Calculated properties

In the lab, undoped Ga2S3 (Cc) shows a band gap of 3.2 eV. According to DD-RSH-CAM, Te substituting for S (site 3 of 3) in hexagonal Ga2S3 (space group P61) (1 in 18) has a computed maximum gap around the Fermi energy of 2.700 eV and a computed energy gap between occupied and unoccupied states of 2.700 eV.

According to hybrid DFT (HSE06), a neutral Sr vacancy (site 2 of 2) in Sr2CaPbSe4 (space group P2/m) (32-atom cell) has a computed maximum gap around the Fermi energy of 2.705 eV and a computed energy gap between occupied and unoccupied states of 0.000 eV.

According to hybrid DFT (HSE06), Zn6S5Se (space group C2, monoclinic) has a computed maximum gap around the Fermi energy of 3.067 eV and a computed energy gap between occupied and unoccupied states of 3.067 eV.

According to WC, WBa2O3F4 (space group Cc, monoclinic) has a computed maximum gap around the Fermi energy of 3.823 eV and a computed energy gap between occupied and unoccupied states of 3.823 eV.

In the lab, undoped Nb2MgO6 (Pbcn) shows an optical gap of 4.2 eV (single crystal, 15 K, optical absorption edge). At the hybrid DFT (HSE06) level, a neutral O monovacancy (site 3 of 3) in Nb2MgO6 (space group P21/c, monoclinic) (36-atom supercell) shows a computed maximum gap around the Fermi energy of 3.854 eV and a computed energy gap between occupied and unoccupied states of 0.000 eV.

According to hybrid DFT (HSE06), Si incorporated on the Sn sublattice in SnCdPSb (space group I212121, orthorhombic) (site fraction 1/8) has a computed maximum gap around the Fermi energy of 0.465 eV and a computed energy gap between occupied and unoccupied states of 0.465 eV.

At the HSEsol level, F substituting for O in Sr3NiPbO6 (space group R-3c) (1 in 24) shows a computed maximum gap around the Fermi energy of 1.105 eV, a computed energy gap between occupied and unoccupied states of 0.742 eV, a total spin moment per cell of 9 μ_B and a maximum local spin moment of 1.693 μ_B.

According to DSH, TaTlF6 (space group Fm-3m, cubic) has a computed maximum gap around the Fermi energy of 9.109 eV and a computed energy gap between occupied and unoccupied states of 9.109 eV.

According to DD-r2SCANH, F substituting for O (next to 1 Fe) in K2NaFeO3 (space group Cmme) (1 in 12) has a computed maximum gap around the Fermi energy of 3.671 eV, a computed energy gap between occupied and unoccupied states of 3.671 eV, a total spin moment per cell of 1 μ_B and a maximum local spin moment of 3.946 μ_B.

As measured, undoped MgO (rocksalt, Fm-3m) has a band gap of 7.5 eV (approximate value). At the TASK level, F incorporated on the O sublattice (site 1 of 3) in MgO (space group Ibam, orthorhombic) (site fraction 1/24) shows a computed maximum gap around the Fermi energy of 4.888 eV and a computed energy gap between occupied and unoccupied states of 0.000 eV.

According to DFT (PBEsol), ScKO2 (space group P63/mmc, hexagonal) has a computed maximum gap around the Fermi energy of 3.734 eV and a computed energy gap between occupied and unoccupied states of 3.734 eV.

According to hybrid DFT (HSE06), Al incorporated on the Mn sublattice in MnFrCl3 (space group P63/mmc, hexagonal) (site fraction 1/6) has a computed maximum gap around the Fermi energy of 3.314 eV, a computed energy gap between occupied and unoccupied states of 0.397 eV, a total spin moment per cell of 24 μ_B and a maximum local spin moment of 4.489 μ_B.

According to HSEsol, monoclinic VNa3F6 has a computed maximum gap around the Fermi energy of 3.838 eV, a computed energy gap between occupied and unoccupied states of 3.518 eV and a maximum local spin moment of 1.636 μ_B.

According to hybrid DFT (HSE06), Cu substituting for Zn in Mg2ZnSSe2 (space group Cmc21) (1 in 8) has a computed maximum gap around the Fermi energy of 2.171 eV, a computed energy gap between occupied and unoccupied states of 1.114 eV, a total spin moment per cell of 1 μ_B and a maximum local spin moment of 0.520 μ_B.

At the HISS level, Si incorporated on the Sb sublattice in MnFrSb (space group P4/nmm, tetragonal) (site fraction 1/8) (remark: doubtful) shows a computed maximum gap around the Fermi energy of 0.468 eV.

According to DD-r2SCANH, Rh incorporated on the Os sublattice in ZnOsCs2C6N6 (space group Fm-3m, cubic) (site fraction 1/4) has a computed maximum gap around the Fermi energy of 3.496 eV, a computed energy gap between occupied and unoccupied states of 3.080 eV, a total spin moment per cell of 1 μ_B and a maximum local spin moment of 0.652 μ_B.